Computed values

We ran r²SCAN on WMn3B4 in Pm and found that its volume is 9.1 Å³ per atom.
We ran r2SCAN+rVV10 on NaSnCl3 in R3c and found that its volume is 28.3 Å³ per atom.
When BaSrO2 in P6_3/mmc is calculated with HSEsol, the volume is 18.1 Å³ per atom.
When LaFe4B4 in P4_2/n is calculated with r²SCAN, the volume is 11.0 Å³ per atom.
We ran HSE on LaGaTeO6 in P312 and found that its volume is 13.3 Å³ per atom.
We ran GGA-PBEsol on Zr2TiNi9 in R-3m and found that its volume is 12.2 Å³ per atom.
When Pt2SBr2 in P6_222 is calculated with GGA-PBE, the volume is 27.8 Å³ per atom.
As measured, BaUS3 (Pnma) has a volume of 27.70 Å³/atom (100 K, diffraction). We ran GGA-PBE on perovskite BaUS3 and found that its volume is 28.2 Å³ per atom.
When MnTaO4 in P-1 is calculated with r2SCAN+U, the volume is 11.1 Å³ per atom.
We ran r2SCAN0 on KTaF6 in R-3m and found that its volume is 15.4 Å³ per atom.
We ran r2SCAN+U on RbPdCrF6 in Pmmm and found that its volume is 15.4 Å³ per atom.
When KH2PO2 (C2/c) is measured, the volume is 14.32 Å³/atom (296 K, diffraction). When KH2PO2 in C2/c is calculated with r²SCAN, the volume is 14.1 Å³ per atom.
We ran HSEsol on Y2BrCl2 in C2/m and found that its volume is 26.3 Å³ per atom.
When Mg4Co2GeO8 in I4/mmm is calculated with HSE, the volume is 9.9 Å³ per atom.
When LaMn2C2 in I4/mmm is calculated with r²SCAN, the volume is 13.0 Å³ per atom.
When NaAl4As3Te2 in Amm2 is calculated with HSEsol, the volume is 25.5 Å³ per atom.